{"formula": "(100)-oriented In₂GaAlTe₄ surface", "sg": "No. 5", "case": "slab thickness = 17.6 Å", "xc": "PBEsol", "ionisation energy [eV]": 4.87}
{"formula": "SnPt₃S₈", "case": "neutral Sn_{Pt} defect (site 1 of 2) in a sheet, 36 atoms per supercell", "xc": "TASK", "ionisation energy [eV]": 6.61}
{"formula": "calcium hydride iodide", "sg": "No. 129", "case": "2D sheet, 3-layer stack", "xc": "TASK", "ionisation energy [eV]": 6.77}
{"formula": "(101̄0)-oriented IrAlF₆ surface", "sg": "No. 148", "case": "slab thickness = 7.1 Å", "xc": "PBEsol", "ionisation energy [eV]": 6.76}
{"formula": "Sn2Zr3Se8", "sg": "C2/m", "case": "(110) surface, 13.3 Å film", "xc": "PBEsol", "ionisation energy [eV]": 5.17}
{"formula": "(101)-oriented scheelite hafnium germanate surface", "case": "slab thickness = 8.8 Å", "xc": "r2SCAN+rVV10", "ionisation energy [eV]": 6.46}
{"formula": "(112̄0)-oriented Y₂SSeH₂ surface", "sg": "No. 164", "case": "slab thickness = 3.8 Å", "xc": "HSE06", "ionisation energy [eV]": 6.33}
{"formula": "WMo₂SSe₅", "sg": "No. 8", "case": "2D sheet, 1-layer slab", "xc": "TASK", "remark": "doubtful", "ionisation energy [eV]": 5.52}
{"formula": "MnIrCl6", "sg": "C2", "case": "sheet, 2 layers", "xc": "rev-vdW-DF2", "ionisation energy [eV]": 6.31}
{"formula": "BaSrZnP2", "sg": "Cmc21", "case": "(100) surface, 8.5 Å film", "xc": "PBEsol", "ionisation energy [eV]": 3.23}
{"formula": "(100)-oriented plumbic oxide surface", "sg": "No. 62", "case": "slab thickness = 8.1 Å", "xc": "MS-B86bl", "ionisation energy [eV]": 6.82}
{"formula": "Fr5Br4I", "sg": "Immm", "case": "(100) surface, 10.5 Å film", "xc": "TASK", "ionisation energy [eV]": 5.29}
{"formula": "Pt2S3Se", "sg": "C2/m", "case": "sheet, 2 layers", "xc": "HSEsol", "ionisation energy [eV]": 6.29}
{"formula": "CsZnBr3", "sg": "C2/m", "case": "(001) surface, 11.6 Å film", "xc": "PBEsol", "ionisation energy [eV]": 6.26}
{"formula": "(112̄0)-oriented CdInPSe surface", "sg": "No. 160", "case": "slab thickness = 6.3 Å", "xc": "HSE06", "ionisation energy [eV]": 5.90}
{"formula": "BeZnSe2", "case": "(010) film, about 8 Å thick ({110} on the underlying cubic axes), with Te for the outermost Se", "xc": "HSE06", "ionisation energy [eV]": 5.09}
{"formula": "In2S3", "sg": "Fddd", "case": "(010) surface, 10.7 Å film", "xc": "r2SCAN", "ionisation energy [eV]": 6.23}
{"formula": "hafnium(IV) selenide", "sg": "No. 166", "case": "2D sheet, 2-layer stack", "xc": "HSE06+D3", "ionisation energy [eV]": 6.08}
{"formula": "NaAuI3", "sg": "C2/m", "case": "(010) surface, 8.1 Å film", "xc": "TPSS", "ionisation energy [eV]": 6.35}
{"formula": "MgCd4Se5", "case": "(010) film, about 9 Å thick ({110} on the underlying cubic axes), with Te for the outermost Se", "xc": "PBEsol+D3", "ionisation energy [eV]": 5.32}
{"formula": "(010)-oriented IrIn₂BiO₈ surface", "sg": "No. 65", "case": "slab thickness = 3.5 Å", "xc": "r2SCAN+rVV10", "remark": "not the ground state", "ionisation energy [eV]": 5.79}
{"formula": "Sr2P2O7", "sg": "C2/m", "case": "(110) surface, 5.7 Å film", "xc": "r2SCAN", "ionisation energy [eV]": 5.53}
{"formula": "(001)-oriented Ge₂Si₃ surface", "sg": "No. 15", "case": "hydrogen-terminated film, 15.5 Å thick", "xc": "PBEsol", "ionisation energy [eV]": 4.61}
{"formula": "BaSr4O5", "sg": "C2/m", "case": "(010) surface, 7.3 Å film", "xc": "HISS", "ionisation energy [eV]": 4.16}
{"formula": "(112̄0)-oriented CuBiS₂ surface", "sg": "No. 166", "case": "slab thickness = 8.3 Å", "xc": "r2SCAN", "ionisation energy [eV]": 5.14}
{"formula": "(112̄0)-oriented ilmenite-type calcium metastannate surface", "case": "slab thickness = 11.0 Å", "experiment": "CaSnO3 (Pnma): ionisation energy = 8.305 eV (film, 12 nm, in situ UPS)", "xc": "optB86b-vdW", "ionisation energy [eV]": 6.42}
{"formula": "(010)-oriented MgCdS₂ surface", "sg": "No. 26", "case": "slab thickness = 21.1 Å", "xc": "LDA", "ionisation energy [eV]": 6.57}
{"formula": "(010)-oriented Cs₃IrF₆ surface", "sg": "No. 12", "case": "slab thickness = 6.4 Å", "xc": "r2SCAN", "ionisation energy [eV]": 3.41}
{"formula": "(010)-oriented Hg₂Zn₃Se₄Te surface", "sg": "No. 160", "case": "slab thickness = 6.3 Å", "xc": "PBEsol", "ionisation energy [eV]": 5.41}
{"formula": "(112̄0)-oriented MgHg₂ZnTe₄ surface", "sg": "No. 160", "case": "slab thickness = 9.0 Å", "xc": "r2SCAN", "ionisation energy [eV]": 5.41}
{"formula": "(112̄0)-oriented rubidium(I) oxide surface", "sg": "No. 166", "case": "slab thickness = 4.2 Å", "xc": "PBEsol", "remark": "doubtful: the cells may differ in a second way, such as a distortion that only some of them made, so their differences needn't come from the stated change", "ionisation energy [eV]": 1.90}
{"formula": "(110)-oriented Fr₅HF₄ surface", "sg": "No. 87", "case": "slab thickness = 13.7 Å", "xc": "r2SCAN", "ionisation energy [eV]": 3.21}